First-principles data

r2SCAN meta-GGA run on PbHgMoO₅ (C2/c) finished: formation energy from the elements = -1.55 eV atom⁻¹
r2SCAN meta-GGA run on ordered Ba₀.₂₅Sr₀.₂₅Ca₀.₅ (P4/mmm) finished: formation energy from the elements = 0.03 eV atom⁻¹
r2SCAN+rVV10 run on beta-mercury peroxide finished: formation energy from the elements = -0.02 eV atom⁻¹
r2SCAN+U+rVV10 run on Mg₂Mn₂AsBr₅ (P-3m1) finished: formation energy from the elements = -1.24 eV atom⁻¹
r2SCAN+rVV10 run on europium(II) sulfate (I4₁/a) finished: formation energy from the elements = -2.39 eV atom⁻¹
r2SCAN meta-GGA run on LiTiAl₂ (I4/mmm) finished: formation energy from the elements = -0.14 eV atom⁻¹
r2SCAN+rVV10 run on RbHoS₂ (R-3m) finished: formation energy from the elements = -2.18 eV atom⁻¹
r2SCAN0 run on fluorite-type barium chloride finished: formation energy from the elements = -3.02 eV atom⁻¹ [experimental value: BaCl2 (α, Pnma): formation enthalpy -858.6 kJ/mol (298.15 K, solution calorimetry)]
rev-vdW-DF2 run on ScBC (P6₃/mmc) finished: formation energy from the elements = -0.70 eV atom⁻¹
r2SCAN meta-GGA run on Sc₃Hg₄Si (Immm) finished: formation energy from the elements = -0.33 eV atom⁻¹
r2SCAN meta-GGA run on Au₂In₂Bi (P-3m1), ISPIN = 1 finished: formation energy from the elements = -0.15 eV atom⁻¹
r2SCAN meta-GGA run on NbB₃ (C2/m) finished: formation energy from the elements = -0.51 eV atom⁻¹
r2SCAN meta-GGA run on DySI (Pmmn) finished: formation energy from the elements = -2.10 eV atom⁻¹
r2SCAN+U+rVV10 run on LiMnPO₄·3H₂O (P3) finished: formation energy from the elements = -1.67 eV atom⁻¹
r2SCAN meta-GGA run on YMn3O5 (P21/m) finished: formation energy from the elements = -2.50 eV atom⁻¹
r2SCAN meta-GGA run on KSb(BO₃)₂ (R-3c) finished: formation energy from the elements = -2.22 eV atom⁻¹
r2SCAN+D4 run on AsBrCl₄ (P-43m) finished: formation energy from the elements = -0.53 eV atom⁻¹
r2SCAN meta-GGA run on ZrRh2Be (Fm-3m) finished: formation energy from the elements = -0.75 eV atom⁻¹
r2SCAN+U+rVV10 run on ferrous chloride (C2/m) finished: formation energy from the elements = -1.22 eV atom⁻¹ [experimental value: FeCl2 (R-3m): formation enthalpy -341.8 kJ/mol (298 K, review of thermochemical data)]
r2SCAN+rVV10 run on chromium sulfide chloride (P-31m) finished: formation energy from the elements = -1.23 eV atom⁻¹
r2SCAN meta-GGA run on LaNi6P2 (Cmcm) finished: formation energy from the elements = -0.54 eV atom⁻¹
r2SCANh run on CeCrOsO₆ (P312) finished: formation energy from the elements = -2.34 eV atom⁻¹
r2SCAN meta-GGA run on Pd₂(OH)F₃ (P2₁) finished: formation energy from the elements = -1.18 eV atom⁻¹
r2SCAN meta-GGA run on CaNi₃P₆ (Pmma) finished: formation energy from the elements = -0.50 eV atom⁻¹
r2SCAN meta-GGA run on WCo (P4/mmm) finished: formation energy from the elements = 0.13 eV atom⁻¹
r2SCAN meta-GGA run on Mo₆Mn₆P₇ (P-6) finished: formation energy from the elements = -0.56 eV atom⁻¹
r2SCAN+rVV10 run on Ba₂CuO₂Br₂ (P2₁/m) finished: formation energy from the elements = -2.15 eV atom⁻¹
r2SCAN+rVV10 run on Pb2NiMoO6 (Fm-3m) finished: formation energy from the elements = -1.65 eV atom⁻¹
HSE06+D3 run on Rb₂GeBr₅Cl (I4mm) finished: formation energy from the elements = -1.31 eV atom⁻¹
r2SCAN meta-GGA run on Sc₂Hf₂CuP₄ (P-6m2) finished: formation energy from the elements = -1.37 eV atom⁻¹
r2SCAN+rVV10 run on CoF2 (P42/mnm) finished: formation energy from the elements = -2.26 eV atom⁻¹ [experimental value: formation enthalpy -158 kcal/mol (298 K)]
r2SCAN meta-GGA run on Mg₃Fe₉Cr₄O₂₄ (P1) finished: formation energy from the elements = -2.00 eV atom⁻¹